Computed values

PBE run on Ga-I, uniaxial [010] strain of +0.8% finished: calculated band gap = 0.00 eV; vs experiment: unstrained Ga (Cmce): band gap = 0 eV (a metal, no gap)
GW (G₀W₀@PBE) run on orthorhombic SnSiO4 [Cmmm, no. 65], biaxial ε_∥ = +0.5%, (001) plane finished: calculated band gap = 4.04 eV
PBE run on stishovite (SiO2) [P4_2/mnm, no. 136] finished: calculated band gap = 5.13 eV; vs experiment: optical gap = 8.75 eV (single crystal, 290 K, optical absorption threshold)
PBEsol run on Al2AsSb [R3m], +1.5% biaxial strain in the (0001) plane finished: calculated band gap = 0.42 eV